Simulation summary

[r²SCAN] bcc Cr, spin polarization neglected: volume = 11.3 Å³ per atom; vs measured: Cr (Im-3m): volume 11.99 Å³/atom (diffraction)
[r²SCAN+rVV10] GaGe (space group F-43m), no spin: volume = 23.0 Å³ per atom
[r²SCAN] Zn2SiO4-III (space group Pnma, orthorhombic), spin polarization neglected: volume = 12.4 Å³ per atom; vs measured: Zn2SiO4 (R-3): volume 12.52 Å³/atom (diffraction)
[r²SCAN] Ba3MoOSe4 (space group C2/m, monoclinic): volume = 29.7 Å³ per atom
[r²SCAN+rVV10] BeNiHfS4 (space group Pnma, orthorhombic): volume = 17.6 Å³ per atom
[r²SCAN+rVV10] ScB3S6 (space group P2/m, monoclinic): volume = 17.2 Å³ per atom
[r²SCAN] TiTaN3 (space group C2/m, monoclinic): volume = 11.7 Å³ per atom
[r²SCAN] SrTiO2(TeO3) (space group P-1, triclinic): volume = 14.5 Å³ per atom